r²SCAN+rVV10 predicts that LiTe2O4Cl (space group P4/mmm) has a volume of 14.0 Å³ per atom.
hybrid DFT (HSE06) predicts that ThLi2Te3 (space group #12) has a calculated smallest direct band-gap energy Eg,dir of 2.46 eV.
r²SCAN+rVV10 predicts that ZnSbO2Cl (space group #63) has a ρ_calc of 3.99 g/cm^3, a decomposition energy ΔEd (compound minus competing phases) of 79 meV atom⁻¹ and an atomization energy per atom of 3.73 eV atom⁻¹.
DFT (r2SCAN) predicts that GaN: GaN with 1 C and 1 Mg added, and 2 Ga and 1 N removed, in charge state −2, structure fcbf76 has an E_rel (start = 0) of -0.96 eV.
In experiments on K2TeCl6 (Fm-3m), the volume is 28.96 Å³/atom (diffraction). r²SCAN+rVV10 gives K2TeCl6 (space group #14) a volume of 28.4 Å³ per atom.
PBEsol predicts that α-quartz SiO2 with 1 extra N and 3 extra H (charge state +1, configuration 205320) has an E_rel (start = 0) of -0.58 eV.
DFT (r2SCAN) gives PmLiF4 (space group #88) a ρ_calc of 4.94 g/cm^3 and a decomposition energy ΔEd (compound minus competing phases) of 19 meV atom⁻¹.
DFT (r2SCAN) predicts that a CuPt2Ba2(021) slab (space group #64) has an E_surf of 0.59 J/m².
HSE (33% exact exchange) defect calculations gives InP doped to 10^18.3 cm⁻³ with zinc, grown at 475 °C in 10^−1 bar of hydrogen with the anion chemical potential a fraction 0.33 of the way from the anion-poor to the anion-rich limit, and subsequently annealed at 475 °C an acceptor energy level of 0.0341 eV.
r²SCAN+rVV10 gives NH4K3I4 (space group #217) an E_f of -1.08 eV atom⁻¹.
DFT (r2SCAN) predicts that Ba6SrO12 (space group #8) has a net magnetization of 0.00 μB/atom.
PBE gives Rh/Ru(0001) at 200 °C and 100 Pa (remark: counted from water less hydrogen) a ΔE(O*) of 0.69 eV.